Computed values

| Formula | Space group | Theory | Volume [Å³/atom] | experiment |
|---|---|---|---|---|
| C<sub>12</sub>H<sub>13</sub>F<sub>3</sub>N<sub>2</sub>O<sub>5</sub> | #1 | r²SCAN+rVV10 | 9 | volume = 9.79 Å³/atom (293 K, diffraction) |